compound & space group & system & functional & computed band gap [eV] & experimental value \\
\hline
L12 Ni3Sn & Pm-3m & -0.8% uniaxial strain along [001] & r²SCAN & 0.0 & unstrained Ni3Sn (P63/mmc): band gap = 0 eV (a metal, no gap) \\
rhombohedral MgPbF$_6$ & R$\bar{3}$ & - & HSE06 & 5.6 & - \\
AlGa3S4 & C2 & - & HSE06 & 2.3 & - \\
hexagonal Cd$_3$SeTe$_2$ & P6$_3$mc & - & evGW0@r2SCAN & 1.3 & - \\
Rb3In2I5 & C2/m & - & HSEsol & 3.1 & - \\
BeCd3Se4 & I-42m & - & evGW@r2SCAN & 2.3 & - \\
tetragonal CaPdRuSi$_2$ & I$\bar{4}$m2 & - & HISS & 0.0 & - \\
monoclinic KYSeS & C2/m & - & HISS & 3.5 & - \\